formula  space group  method  volume per atom [Å3/atom]  measured
AsCa3N  Pnma  DFT (PBE)  21.7  volume 21.54 Å³/atom (diffraction)
H2NiO2  Pmn21  hybrid DFT (HSE06)  7.5  H2NiO2 (P-3m1): volume 7.80 Å³/atom (293 K, diffraction)
AlCTi3  Pm-3m  DFT (PBE)  14.6  -
AlO6Ti2Tl  Cmcm  r2SCAN+rVV10  13.3  -
Cr2O3  P212121  r2SCAN+U  9.4  Cr2O3 (R-3c): volume 9.64 Å³/atom (298 K, diffraction)
As2CaLi2  I4/mmm  r2SCAN+rVV10  18.9  -
AlHTe  Immm  DFT (r2SCAN)  31.6  -
Lu2CuCoO6  P21/c  DFT (r2SCAN)  10.2  -
FMnO  P41212  DFT (PBE)  10.8  -
Au3Zn (R2)  -  DFT (PBE)  17.1  volume 16.26 Å³/atom (diffraction)
NaLi2MgAlS4  P21  r2SCANh  21.0  -
BaMnO5Sr3  Pmmn  r2SCAN+U  17.0  -
AsClO4Th  Cmcm  DFT (r2SCAN)  17.4  -
AlCaF5  C2221  DFT (PBE)  13.0  AlCaF5 (C2/c): volume 13.09 Å³/atom (diffraction)
BaGdI5  C2/c  r2SCAN+rVV10  45.5  -
CrO4Rb2  C2/m  DFT (r2SCAN)  18.7  CrO4Rb2 (Pnma): volume 18.45 Å³/atom (293 K, diffraction)
BaFMnSb  P4/nmm  DFT (r2SCAN)  24.7  -
Pt4ScSn2Tm  P4/mmm  DFT (PBE)  18.8  -
Cs4Fe5O10  C2  r2SCAN+U  18.7  -
CHf5Zr4  P63/mmc  DFT (r2SCAN)  21.1  -
AgBiCl6Cs2 double perovskite  -  HSEsol  30.6  volume 31.43 Å³/atom (293 K, diffraction)
AlO6Sc3  R3  DFT (PBE)  11.0  -
NaCaBi  P4/nmm  DFT (PBE)  36.8  -
CrLiO5S  P-1  r2SCAN+U  10.6  -